Calculated properties

Q: What does DFT (PBEsol) give for rhombohedral La1 S1 Se1 Y1 (R3m)?
A: The softest optical mode frequency at q = 0 (negative if unstable) is 122.5 cm⁻¹, the phonon-limited basal-plane resistivity at 300 K is 20.71 μΩ cm, the phonon-induced electrical resistivity in the c direction at 300 K is 48.05 μΩ cm, the λe-ph is 0.313 and the electronic mean free path at T = 300 K is 7.878 nm.

Task: estimate the hybrid DFT (HSE06) result for rhombohedral Ge2 Pb2 S1 Te3 (R3m) (+3.6% biaxial strain parallel to (0001)).
Answer: softest optical mode frequency at q = 0 (negative if unstable) -50.29 cm⁻¹

Q: What does DFT (r2SCAN) give for rhombohedral Al4 As4 Hg1 S1 (R3m)?
A: The softest optical mode frequency at q = 0 (negative if unstable) is 26.95 cm⁻¹.

Task: estimate the DFT (PBEsol) result for rhombohedral K1 Pt2 Se3 (R-3m).
Answer: softest optical mode frequency at q = 0 (negative if unstable) 51.10 cm⁻¹

Task: estimate the SevenNet-0 (machine-learned potential) result for tetragonal Al2 Co3 Zr1 (P4/mmm).
Answer: softest optical mode frequency at q = 0 (negative if unstable) 94.43 cm⁻¹

Experiment gives Si (Ia-3) a thermal conductivity of 20 W/(m K) (polycrystal, 300 K, measured total).
Task: estimate the PET-OMat-S (machine-learned potential) result for elemental silicon-III (remark: metallic, and in good metals electrons carry most of the heat; the lattice part leaves out scattering by electrons, so may be too high).
Answer: softest optical mode frequency at q = 0 (negative if unstable) 165.6 cm⁻¹, directionally averaged lattice thermal conductivity κL at 300 K 28.57 W/(m K) and Tr(κL)/3 at 300 K with zero isotopic mass variance 29.30 W/(m K)

Q: What does DFT (r2SCAN) give for rhombohedral Ag3 F1 Te1 (R3)?
A: The softest optical mode frequency at q = 0 (negative if unstable) is 54.54 cm⁻¹.

In the lab, unstrained Mg2TiO4 (cubic, Fd-3m) shows a refractive index of 1.959 (at 589 nm).
Task: estimate the DFT (PBEsol) result for Mg2TiO4 (P-3m1) (+1.5% shear strain between [1-100] and [0001]).
Answer: softest optical mode frequency at q = 0 (negative if unstable) 89.85 cm⁻¹, average high-frequency dielectric constant 3.513 and orientationally averaged refractive index in the long-wavelength limit 1.874

Q: What does HSE12 give for tetragonal Au1 N1 Pd1 Sr2 (P4/mmm)?
A: The softest optical mode frequency at q = 0 (negative if unstable) is -141.6 cm⁻¹.

Q: What does DFT (PBEsol) give for delafossite CuGaO2 (R-3m)?
A: The softest optical mode frequency at q = 0 (negative if unstable) is 130.5 cm⁻¹.

Task: estimate the DFT (PBEsol) result for Ba4Ge3O10 (I4/mmm).
Answer: softest optical mode frequency at q = 0 (negative if unstable) 64.70 cm⁻¹

Q: What does HISS give for tetragonal As2 O2 Te1 (I4/mmm)?
A: The softest optical mode frequency at q = 0 (negative if unstable) is -300.7 cm⁻¹.

Q: What does DFT (r2SCAN) give for tetragonal Au1 Pt5 (P4/mmm) (+2.4% (001) biaxial strain, out-of-plane dimension fixed)?
A: The softest optical mode frequency at q = 0 (negative if unstable) is 35.75 cm⁻¹.

Q: What does DFT (PBEsol) give for Hf2CoN (Cmcm) (-2.4% uniaxial strain along [010], other dimensions held)?
A: The softest optical mode frequency at q = 0 (negative if unstable) is 59.82 cm⁻¹.

Task: estimate the DFT (PBEsol) result for orthorhombic Li2 S1 Se2 Si1 (Cmc21).
Answer: softest optical mode frequency at q = 0 (negative if unstable) 56.38 cm⁻¹, average high-frequency dielectric constant 5.117 and orientationally averaged refractive index in the long-wavelength limit 2.262

Q: What does DFT (r2SCAN) give for tetragonal Cr7 Mo1 (I4/mmm) (+2% (001) biaxial strain, out-of-plane dimension fixed)?
A: The softest optical mode frequency at q = 0 (negative if unstable) is 161.7 cm⁻¹.

Task: estimate the DFT (LDA) result for cubic MnAl (manganese aluminum) (Pm-3m) (+0.8% biaxial strain parallel to (110)).
Answer: softest optical mode frequency at q = 0 (negative if unstable) 337.2 cm⁻¹

Task: estimate the PET-OMAD-S (machine-learned potential) result for tetragonal Mo1 Si1 Ta2 (P42/mmc).
Answer: softest optical mode frequency at q = 0 (negative if unstable) 92.01 cm⁻¹

Task: estimate the DFT (PBEsol) result for GeTe3 (P4/mmm).
Answer: softest optical mode frequency at q = 0 (negative if unstable) -82.31 cm⁻¹

Task: estimate the r2SCAN+D3(BJ) result for beta-oxalic acid (C2H2O4) (under an applied pressure of 4 GPa).
Answer: softest optical mode frequency at q = 0 (negative if unstable) 109.2 cm⁻¹

Task: estimate the DFT (PBEsol) result for rhombohedral ordered CdS0.4Se0.6 (R3m) (+1% (0001) biaxial strain, out-of-plane dimension fixed).
Answer: softest optical mode frequency at q = 0 (negative if unstable) 25.74 cm⁻¹

Q: What does rVV10 give for monoclinic Br2 I2 O1 W1 (C2/m)?
A: The softest optical mode frequency at q = 0 (negative if unstable) is 29.72 cm⁻¹.

Q: What does DFT (PBEsol) give for SnGe4 (R3m)?
A: The softest optical mode frequency at q = 0 (negative if unstable) is 36.13 cm⁻¹.

Task: estimate the DFT (PBEsol) result for trigonal C1 Cu1 Nb2 S2 (P3m1).
Answer: softest optical mode frequency at q = 0 (negative if unstable) 98.99 cm⁻¹